DFT results

- cubic Mg4TiN4 in P-43m: PBEsol total (electronic + ionic) dielectric constant 14.6
- 1T-palladium ditelluride, 4 GPa: r²SCAN V/N 23.5 Å3/atom [experimental value: PdTe2 (P-3m1) at ambient pressure: volume 23.90 Å³/atom (113 K, diffraction)]
- cubic Sr2TiSnO6 in Fm-3m: PBEsol V/N 12.6 Å3/atom
- rhombohedral LaYAl2O6 in R32, -2% strain applied along the [0001] axis: r²SCAN a-axis length 5.337 Å, lattice constant c 12.64 Å, density 6.035 g/cm^3, average nearest-neighbour interatomic distance 1.983 Å, shortest Al–X distance (X in the first shell) 1.882 Å, largest Al–ligand distance in the first coordination shell 1.904 Å